CsCl-type CsI (Pm-3m): calculated and measured properties

Grüneisen parameter at 300 K: calculated: PBEsol 2.163; PET-OMAD-S (machine-learned potential) 1.751; LDA 2.033; r2SCAN 2.114 | lab: 2.01; 2 (CsCl structure, 298 K, thermal expansion data)
Longitudinal speed of sound: calculated: r2SCAN+D3 2.33 km/s; PBEsol 2.226 km/s; revPBE+D3 2.09 km/s; r2SCAN 2.247 km/s; r2SCAN+rVV10 2.4 km/s; rev-vdW-DF2 2.32 km/s; BLYP 1.81 km/s; PBE 2.013 km/s; PET-OMAD-S (machine-learned potential) 2.203 km/s; vdW-DF-cx 2.29 km/s; vdW-DF2 2.28 km/s; PBE+D3 2.21 km/s; BEEF-vdW 2 km/s; LDA 2.454 km/s | lab: 2.225 km/s (CsCl type, 286 K, Hill average of single-crystal elastic constants, ultrasonic pulse)
Young's modulus: calculated: HSE06 14.7 GPa; BLYP 9.23 GPa; r2SCAN0 18.2 GPa; PBE 13.9 GPa; PET-OMAD-S (machine-learned potential) 19.92 GPa; r2SCAN 18.62 GPa; SevenNet-0 (machine-learned potential) 11 GPa; rVV10 22.3 GPa; revPBE+D3 16.6 GPa; r2SCAN+D3 20.9 GPa; LDA 25.29 GPa; r2SCAN+rVV10 22.7 GPa; PBE0 15 GPa; PBEsol 19.66 GPa | lab: 18 GPa (cubic, polycrystal, 293 K)
Shear modulus: calculated: BEEF-vdW 5.47 GPa; PBEsol 7.9 GPa; vdW-DF3-opt2 9.05 GPa; r2SCAN 7.47 GPa; HSE06+D3 9.29 GPa; vdW-DF-cx 8.83 GPa; AM05 5.62 GPa; PET-MAD-S 1.6 (machine-learned potential) 8.03 GPa; rVV10 8.84 GPa; PBE+D3 7.55 GPa; PBE 5.48 GPa; HSE06 5.86 GPa; PBE0 5.99 GPa; rev-vdW-DF2 8.58 GPa | lab: 7.2 GPa; 7.4 GPa (298 K, Hill average of single-crystal elastic constants, ultrasonic); 7.24 GPa (CsCl type, 298 K, Hill average of measured single-crystal constants, ultrasonic pulse)
Thermal expansion at 300 K: calculated: LDA 38.29 10⁻⁶/K; r2SCAN 48.33 10⁻⁶/K; PET-OMAD-S (machine-learned potential) 43.52 10⁻⁶/K; PBEsol 50.59 10⁻⁶/K | lab: 48.6 10⁻⁶/K (300 K); 48 10⁻⁶/K (CsCl type, single crystal); 50 10⁻⁶/K (cubic, single crystal)
Density: calculated: r2SCANh 4.38 g/cm³; r2SCAN+rVV10 4.62 g/cm³; PBEsol 4.71 g/cm³; HSE06 4.3 g/cm³; r2SCAN 4.393 g/cm³; PBE 4.238 g/cm³ | lab: 4.51 g/cm³ (CsCl type)
Lattice constant a: calculated: BEEF-vdW 4.731 Å; HSE06 4.641 Å; HSEsol 4.537 Å; r2SCANh 4.617 Å; PBE 4.669 Å; LDA 4.402 Å; PBEsol 4.508 Å; revPBE+D3 4.614 Å; r2SCAN+rVV10 4.537 Å; SCAN 4.589 Å; r2SCAN 4.614 Å; HSE06+D3 4.485 Å; AM05 4.618 Å; r2SCAN-L 4.588 Å | lab: 4.56 Å (CsCl type (B2), 298 K); 4.568 Å (CsCl structure, 299 K); 4.567 Å (CsCl type, powder, 300 K, X-ray diffraction)
Highest zone-center phonon (calculated without LO-TO splitting): calculated: LDA 67.96 cm⁻¹; PBE0 49 cm⁻¹; B3LYP 40 cm⁻¹; PBE 46.5 cm⁻¹; revPBE 33.3 cm⁻¹; r2SCAN 57.6 cm⁻¹; r2SCANh 55.9 cm⁻¹; PET-OMAD, harmonic, on a structure that the potential relaxed and DFT didn't 53.8 cm⁻¹; PBEsol 58.49 cm⁻¹; PET-OMAD-S (machine-learned potential) 53.88 cm⁻¹; MS2 54.7 cm⁻¹; optB88-vdW 63.8 cm⁻¹; rVV10 65.3 cm⁻¹; BEEF-vdW 48.2 cm⁻¹ | lab: 63.71 cm⁻¹ (measured phonon dispersion)
LO phonon: calculated: PBE 79.1 cm⁻¹; LDA 93.8 cm⁻¹; HSE06+D3 93.4 cm⁻¹; r2SCAN0 86.1 cm⁻¹; r2SCAN+rVV10 92 cm⁻¹; RPBE 70.9 cm⁻¹; PBEsol 86.7 cm⁻¹; r2SCAN 86 cm⁻¹; r2SCAN+D4 88.1 cm⁻¹; HSE06 81.1 cm⁻¹; r2SCAN+D3 89.6 cm⁻¹; PBE+D3 86.7 cm⁻¹; revPBE+D3 84.9 cm⁻¹; PBE0 81.7 cm⁻¹ | lab: 90 cm⁻¹ (CsCl type); 85 cm⁻¹ (CsCl type, infrared reflectivity oscillator fit); 88 cm⁻¹ (CsCl type); 87 cm⁻¹ (CsCl structure, 298 K, inelastic neutron scattering)
Bulk modulus: calculated: PBE+D3(BJ) 12.03 GPa; LAK 14.9 GPa; r2SCAN+D4 12.9 GPa; PBE0 10.1 GPa; PBE 9.9 GPa; SevenNet-0 (machine-learned potential) 9.7 GPa; PBEsol 12.8 GPa; SCAN 12.9 GPa; PBE+D3 12.2 GPa; r2SCANh 11.7 GPa; RPA, on the r2SCAN+rVV10 structure 14.5 GPa; LDA 16.99 GPa; r2SCAN 12.21 GPa; PET-MAD-S 1.6 (machine-learned potential) 11.92 GPa | lab: 12.8 GPa (CsCl structure, 298 K, adiabatic); 11.9 GPa (CsCl structure, from equation-of-state fit, high-pressure X-ray diffraction)